First-principles data

Crystal & Symmetry & System & Functional & Remark & Result & measured \\
\hline
GeBi$_{2}$SeTe$_{3}$ & R3m & - & vdW-DF-C09 & - & atomic volume 31.0 Å³/atom & - \\
ScAgP2S6 & P-31c & - & LDA & - & harmonic mean of the directional hole effective masses 1.398 m0 & - \\
BiSbIBr$_{5}$ & - & 2D form & PET-OMAD-S+D3(BJ) (machine-learned potential) & doubtful: the cell and its end members may not have kept one structure & E$_{mix}$ (reference: BiSbI$_{6}$ and BiSbBr$_{6}$ sheets of the same type) 0.561 meV atom⁻¹ & - \\
Nb$_{2}$WVO$_{8}$ (niobium tungsten vanadium oxide) & Cmm2 & - & PBEsol & not the ground state & cell length a 6.729 Å; b 6.819 Å; unit-cell edge length c 5.780 Å; theoretical density 6.869 g cm⁻³; average nearest-neighbor distance ⟨d$_{NN}$⟩ 1.965 Å; closest atom–atom distance 1.904 Å & - \\
stishovite (silicon(IV) oxide) & P4$_{2}$/mnm & (001) facet, film 5.4 angstroms in thickness & SevenNet-l3i5 (machine-learned potential) & - & surface energy γ 0.70 J m⁻² & SiO2 (amorphous): mean surface energy = 0.26 J/m² (296 K, total surface energy, anhydrous, heat of solution) \\
γ-copper monoiodide & - & - & PBE+D3(BJ) & - & atomic volume 27.6 Å³/atom & volume = 29.08 Å³/atom (diffraction) \\
InFe$_{3}$O$_{6}$ (indium iron oxide) & R3 & Hg substitutional on In, 1-in-4 replacement & optB88-vdW & doubtful: the moment doesn't fit the electron count, so bands are partly filled on this k-mesh & total spin moment m$_{s}$ of the cell 16.73 Bohr magnetons; largest single-site spin moment (m$_{max}$) 3.734 Bohr magnetons & - \\
C15 ZrV$_{2}$ & Fd$\bar{3}$m & - & RPBE & - & N(E) within ~0.4 eV of E$_{F}$ 1.821 states/eV per atom & - \\